* monoclinic Y4Si3GeO14 (Pm): r2SCAN density 4.252 g/cm³, mean distance to the nearest neighbour 1.747 Å, lattice constant a 5.075 Å, lattice constant b 8.105 Å, lattice constant c 7.397 Å, β of the conventional cell 109.1 °
* SrCaMgPSb (Cmc21): HSE06 calculated band gap 1.49 eV
* trigonal La2CCl2 (P-3m1): TM mean electron effective mass 0.52 electron masses
* GeSn2Te3 (C2/m): HSE06 volume 30.1 Å³ per atom
* Rb2NaInI4 (P2/m), +0.75% biaxial strain in the (100) plane: r2SCAN energy relative to the unstrained cell 0.241 meV/atom, mean in-plane stress, positive in tension 0.115 GPa
* tetragonal CdMgTe2 (P4/mmm): LDA lowest optical phonon at the zone centre (negative if imaginary) 32.07 cm⁻¹
* monoclinic YBS3 (C2/m), +0.75% biaxial strain in the (001) plane: r²SCAN+D3(BJ)-ATM energy relative to the unstrained cell 0.891 meV/atom, mean in-plane stress, positive in tension 1.059 GPa
* tetragonal AgZn2AlS4 (I-42m): DD-r²SCANH calculated smallest direct gap 3.648 eV
* monoclinic mercury(II) molybdate (C2/c), +1.6% uniaxial strain along [100]: r2SCAN (remark: doubtful: two programs disagree under PBEsol) lattice constant a 11.46 Å [observed: HgMoO4 (C2/c): a = 11.282, b = 6.055, c = 5.154 Å (structure determination, on the paper's own axes)]
* tetragonal SrCa2Cd (P4mm): PET-OMat-S (machine-learned potential) volume 38.1 Å³ per atom
* rock-salt gallium nitride: PBEsol volume 9.4 Å³ per atom [observed: GaN (P63mc): volume = 11.52 Å³/atom (diffraction)]
* rhombohedral FeIr4 (R-3m): HSE06 net magnetic moment 0.74 μB per atom
* rhombohedral AgSiP (R3m): PBEsol on HSE06 bands+SOC (remark: doubtful) electron mobility at 300 K (mean over directions) 2051 cm²/(V s), electron mobility at 300 K (in the basal plane) 1972 cm²/(V s), electron mobility at 300 K (along c) 2209 cm²/(V s)
* bcc indium: HSE06 volume 27.1 Å³ per atom [observed: In (I4/mmm): volume = 26.14 Å³/atom (diffraction)]
* rhombohedral NaLi2MoF6 (R-3): mBJ net magnetic moment 0.30 μB per atom
* cubic aluminum nitride (F-43m), +3% biaxial strain in the (001) plane, other dimensions held: HSE06 calculated smallest direct gap 4.913 eV [observed: AlN (F-43m): smallest direct gap = 5.93 eV (film, spectroscopic ellipsometry)]
* tetragonal Zr2InAl (P4/mmm), -0.5% biaxial strain in the (100) plane: r2SCAN lattice constant c 8.662 Å, density 6.592 g/cm³, mean distance to the nearest neighbour 2.981 Å, shortest distance from Zr to its first shell of neighbours 2.956 Å, longest distance from Zr to its first shell of neighbours 3.181 Å, strain normal to the (100) plane 0.334 %
* InGa6As4Sb3 (Cm): r2SCAN volume 26.0 Å³ per atom
* orthorhombic Rb2NaAgTiTe4 (C222): LDA volume 33.7 Å³ per atom
* monoclinic Os2O5 (C2/m): r2SCAN lowest optical phonon at the zone centre (negative if imaginary) 141.0 cm⁻¹
* tetragonal HfTiMoCo (P4mm): PBEsol (remark: without LO-TO splitting) highest zone-center phonon frequency 265 cm⁻¹
* rhombohedral BiSb3STe5 (R3m): rVV10 (remark: doubtful: the gap is so narrow that the bands may be inverted) hole mass (harmonic mean over directions) 0.174 m_e
* AgBSe2 (Cc): N12-SX calculated smallest direct gap 2.331 eV
* trirutile-type MgBi2O6, +3% uniaxial strain along [001], other dimensions held: AM05 calculated band gap 0.00 eV [observed: unstrained MgBi2O6 (P42/mnm): optical gap = 1.8 eV (diffuse reflectance)]